Computed values

1. TiAuGa (F-43m, no. 216), -2.4% isotropic strain within the (001) plane: MACE-MPA-0 (machine-learned potential) volume 19 Å³/atom
2. HfZn₇ (Fm-3m, no. 225): GGA-PBEsol volume 15 Å³/atom
3. NaInSnF₆ (P312, no. 149), -0.5% isotropic strain within the (0001) plane: r2SCAN meta-GGA volume 18 Å³/atom
4. CdSnS₂ (P4/mmm, no. 123): HSE06 hybrid DFT volume 22 Å³/atom
5. KAlSbH (R3m, no. 160), -1% isotropic strain within the (0001) plane: WC volume 25 Å³/atom
6. ordered PbSe₀.₇₅Te₀.₂₅ (C2/m, no. 12): HSEsol volume 30 Å³/atom
7. VMn₂ (I4/mmm, no. 139): PET-OMat-S (machine-learned potential) volume 12 Å³/atom
8. LaCuAuAg (R3m): HSE03 volume 22 Å³/atom
9. CdAg (P4/nmm): r2SCAN meta-GGA volume 19 Å³/atom; vs lab value: CdAg (Pm-3m): volume 18.46 Å³/atom (diffraction)
10. EuFeCoP₂ (I-4m2, no. 119): rMS-RPBEl volume 15 Å³/atom
11. KGeP (R3m, no. 160): DFT-LDA volume 24 Å³/atom
12. Zr₂AgGa (P4/mmm, no. 123): r2SCAN meta-GGA volume 19 Å³/atom
13. CaIrN (P4₂/mmc, no. 131): DFT-LDA volume 15 Å³/atom
14. ordered Sn₀.₂₅Ge₀.₂₅Si₀.₅O₂ (Cmm2, no. 35): PET-MAD-S 1.6 (machine-learned potential) volume 9 Å³/atom
15. Fe3GaSi2 (P6/mmm): PET-OMat-S (machine-learned potential) volume 13 Å³/atom
16. PtNiAl₂ (Cm, no. 8): optB88-vdW volume 14 Å³/atom
17. Ag₂Au (I4/mmm, no. 139): DFT-LDA volume 16 Å³/atom
18. SiC (P4₂/mnm, no. 136), ε_[100] = -2%, uniaxial: vdW-DF3-opt1 volume 11 Å³/atom; vs lab value: unstrained SiC (24-layer polytype, R3m): volume 10.37 Å³/atom (diffraction)
19. Ti₃RhZn₂ (P4mm, no. 99): PET-OMat-S (machine-learned potential) volume 16 Å³/atom
20. YCrSi (P4/nmm): SevenNet-l3i5 (machine-learned potential) (remark: not the ground state) volume 19 Å³/atom
21. LaNi₂Ga (R-3m, no. 166): r2SCAN meta-GGA volume 18 Å³/atom
22. NbPtAl₂ (P4/mmm, no. 123): r²SCAN-L volume 16 Å³/atom
23. ordered Rb₀.₅Na₀.₅AlSi (P4mm, no. 99): PET-OMat-S (machine-learned potential) volume 26 Å³/atom
24. KTlCu₄Nb₂S₈ (Pm, no. 6): MACE-MPA-0 (machine-learned potential) volume 25 Å³/atom